DFT results

Task: estimate the rev-vdW-DF2 result for FeVTe4 [P-6m2].
Answer: density of states N(E) averaged over approximately E$_{F}$ ± 0.4 eV 0.670 states/eV per atom, spin polarization near the Fermi level -21.31 % and largest single-site spin moment (m$_{max}$) 1.648 μ_B

In the lab, HfC (Fm-3m) shows a shear modulus of 179 GPa (ceramic, 298 K, self-bonded sintered compact), a Young's modulus of 400 GPa (293 K), a C11 of 500 GPa (B1 NaCl, 298 K), a C12 of 114 GPa (B1 NaCl, 298 K) and a C44 of 180 GPa.
Task: estimate the DFT (PBE) result for rock-salt hafnium(IV) carbide.
Answer: density of states N(E) averaged over approximately E$_{F}$ ± 0.4 eV 0.146 states/eV per atom, G$_{H}$ 181.4 GPa, Hill Young's modulus E$_{H}$ 432.7 GPa, elastic modulus C$_{11}$ 496.4 GPa, elastic modulus C$_{12}$ 104.1 GPa and elastic modulus C$_{44}$ 172.1 GPa

Q: What does DFT (PBE) give for Hf$_{3}$Ti$_{2}$MoN$_{6}$ [P$\bar{6}$2m]?
A: The density of states N(E) averaged over approximately E$_{F}$ ± 0.4 eV is 0.346 states/eV per atom.

Task: estimate the r2SCAN meta-GGA result for alpha-ThSi2-type lanthanum disilicide.
Answer: density of states N(E) averaged over approximately E$_{F}$ ± 0.4 eV 0.435 states/eV per atom

Q: What does PBE+rVV10L give for L12 Pt3Fe [Pm-3m] (remark: not the ground state; doubtful)?
A: The density of states N(E) averaged over approximately E$_{F}$ ± 0.4 eV is 1.037 states/eV per atom and the spin polarization near the Fermi level is -34.48 %.

Q: What does DFT-LDA give for Pt$_{2}$SSe$_{2}$Te [Pm]?
A: The density of states N(E) averaged over approximately E$_{F}$ ± 0.4 eV is 0.297 states/eV per atom.

Q: What does r2SCAN+rVV10 give for a neutral Ni-on-Cu antisite in NiCuAl$_{5}$ [R3m] (28 atoms per supercell)?
A: The density of states N(E) averaged over approximately E$_{F}$ ± 0.4 eV is 0.374 states/eV per atom.

Task: estimate the DFT-LDA result for a neutral Zn-on-Li antisite (site 4 of 4) in Li$_{4}$Rh$_{2}$ZnPb [R3m] (32 atoms per supercell).
Answer: density of states N(E) averaged over approximately E$_{F}$ ± 0.4 eV 0.354 states/eV per atom